Computed values

## Ag2Cr2O7 [C2/m], vanadium substituting for Cr, 1 out of 6
r2SCAN+rVV10 results
substitution energy: -1.25 eV

## CuGaSn3O8 [Cm], neutral vacant O site (Va_O) (site 4 of 6), 26-atom simulation cell
DFT (PBEsol) results
density of states within about 0.4 eV of the Fermi energy: 0.271 states/eV per atom

## Li4SeO5 [C2/c], (001) surface, 3.9 Å film
hybrid DFT (HSE06) results
E_vac − E_CBM: 1.75 eV

## Ca3Cu2Zn2P4 [P-3m1], neutral vacant P site (Va_P) (3-fold site), 33-atom cell, μ_i = μ_i(pure element)
vdW-DF3-opt2 results
remark: doubtful: it includes the strain energy of another functional's geometry
defect formation energy: 4.09 eV

## Fe5Ge [P-3m1]
DFT (r2SCAN) results
density of states within about 0.4 eV of the Fermi energy: 0.541 states/eV per atom
near-E_F spin polarization: -36.71 %
largest atomic spin magnetic moment: 2.808 μ_B

## TiNiSb [F-43m], (110) surface, 6.2 Å film
PBEsol+DMFT results
calculated VBM–CBM gap: 0.00 eV

## Ba2MgO3 [C2/c], (001) surface, 6.2-Å-thick slab
r2SCAN+D3(BJ) results
E_vac − E_CBM: 1.25 eV

## MoRu2Ni [P4/mmm], neutral Mo-on-Ni antisite defect (Mo_Ni), 32-atom cell, μ_i = μ_i(pure element)
MACE-MPA-0 (machine-learned potential) results
defect formation energy: 0.74 eV

## BaRh2In [R-3m], (10-10) surface, 8.0 Å film
hybrid DFT (HSE06) results
work function φ: 3.24 eV

## Sr4OCl6 [P6_3mc], neutral He interstitial (He_i), 44-atom simulation cell
hybrid DFT (HSE06) results
displacement d_max of the most displaced host atom: 0.043 angstrom

## pyroxene-type BiGaO3, (001) surface, 5.0-Å-thick slab
r2SCAN+SOC results
E_vac − E_CBM: 3.17 eV

## Ra2PdO3 [Immm]
PET-MAD-S 1.6 (machine-learned potential) results
remark: without LO-TO splitting
highest phonon wavenumber at q = 0 (without LO–TO splitting): 489 cm⁻¹

## Sr2CaMoO6 [P2_1/c], Ag substituting for Ca (Ag_Ca), 1 out of 4
RS-DDH results
remark: doubtful
calculated maximum gap around the Fermi energy: 1.699 eV
lab value: undoped Sr2CaMoO6 (P21/c): band gap = 2.7 eV (powder, diffuse reflectance)

## BaZn2 [Imma]
BLYP results
density of states within about 0.4 eV of the Fermi energy: 0.694 states/eV per atom

## Ag2FeSnSe4 [Pmn2_1]
LC-ωPBE results
calculated maximum gap around the Fermi energy: 5.946 eV
calculated energy gap between occupied and unoccupied states: 5.946 eV
largest atomic spin magnetic moment: 3.568 μ_B

## IrCu3Al6, (11-20) slab, approximately 8 Å thick, with Ga on the outermost Al sites
DFT (r2SCAN) results
density of states within about 0.2 eV of the Fermi energy: 0.247 states/eV per atom